- monoclinic MgZnHg4S6 (magnesium zinc mercury sulfide) (#8): PBEsol ΔE_f -0.48 eV per atom
- tetragonal Ca2PdH4 (calcium palladium hydride) (#139): PET-MAD-S 1.6 (machine-learned potential) elastic tensor component C44 23.14 GPa, VRH Poisson's ratio 0.239, polycrystalline longitudinal sound velocity 4.853 km s⁻¹, transverse sound velocity v_t of the polycrystalline aggregate 2.843 km s⁻¹, θ_D from elastic constants 405.7 K
- orthorhombic HfTaZr intermetallic (#74): r2SCAN (remark: doubtful) energy relative to the P3m1 phase 179.9 meV/atom
- rhombohedral Pb6Ge3Si5 (#160): PBEsol volume per atom 28.5 A^3/atom
- trigonal YSc4GaN6 (yttrium scandium gallium nitride) (#156): r2SCAN bulk modulus K 205 GPa
- NaMoIn2F6 (P4/mmm), P4/mmm order with 67% unlike pairs: LDA largest local spin magnetic moment μ_spin 2.332 μB
- tetragonal IrCu7 intermetallic (#123), strained +5.4% in shear between [100] and [001]: r2SCAN mean nearest-neighbour distance 2.470 Å, shortest Ir–neighbor distance in the first coordination shell 2.532 Å, maximum first-shell bond length around iridium 2.653 Å
- CrGaB2O6 (R-3): rSCAN (remark: doubtful) conduction-band effective mass 4.41 m_e
- SrPdFeAs2 (F222): HSE06 (remark: doubtful: it includes the strain energy of another functional's geometry) ΔE_f -0.74 eV per atom
- triclinic C3H6N8 (#2), (001) plane strained biaxially by +2%: PET-OMat-S+D3(BJ) (machine-learned potential) volume per atom 9.0 A^3/atom [experiment: unstrained C3H6N8 (P-1): volume 8.57 Å³/atom (150 K, diffraction)]
- tetragonal Sc4Ti2N (scandium titanium nitride) (#139): HSE06 net magnetic moment μ 0.94 μ_B/atom
- Al2SSe2 (I41md), -1.2% uniaxial strain along [110]: HSE06 mean strain normal to the load axis 0.515 %
- monoclinic CaSF (#12): PBEsol volume per atom 18.2 A^3/atom
- hexagonal AlZr4SiC2 (#187): RPA@r2SCAN ΔE_f -0.80 eV per atom
- orthorhombic Sc5SbTe4 (#71), lattice parameters set to Sc5AsTe4 values: r2SCAN density of electronic states g(E) within roughly 0.2 eV on either side of the Fermi level 0.625 states/eV per atom
- tetragonal Co4Cu3 intermetallic (#139): PBEsol density of electronic states g(E) within roughly 0.2 eV on either side of the Fermi level 0.943 states/eV per atom, spin polarization near E_F -62.27 %, largest local spin magnetic moment μ_spin 1.476 μB
- C18H16O4S2 (P21/c), at 4 GPa: LDA (remark: doubtful) conduction-band effective mass 4.72 m_e
- orthorhombic TiPd3Si5 (titanium palladium silicide) (#44): MACE-MPA-0 (machine-learned potential) lowest zone-centre optic mode frequency (negative when imaginary) 52.78 1/cm
- Sc3O (P6322): PBEsol volume per atom 17.2 A^3/atom
- Hf5TaC6 (C2/m): PBEsol ΔE_f -0.99 eV per atom
- tetragonal Mg2HfPb intermetallic (#123): SCAN+rVV10 volume per atom 21.1 A^3/atom
- tetragonal Fe3GeO4 (#121): LDA+U (remark: not the ground state) density of electronic states g(E) within roughly 0.2 eV on either side of the Fermi level 0.381 states/eV per atom, spin polarization near E_F -100 %, largest local spin magnetic moment μ_spin 3.847 μB
- rhombohedral Zr5Se8 (zirconium selenide) (#166), lattice parameters set to Zr5S8 values: PBEsol density of electronic states g(E) within roughly 0.4 eV on either side of the Fermi level 0.375 states/eV per atom
- rhombohedral Se7O6F30 (#148): DD-r2SCANH computed band-gap energy 6.69 eV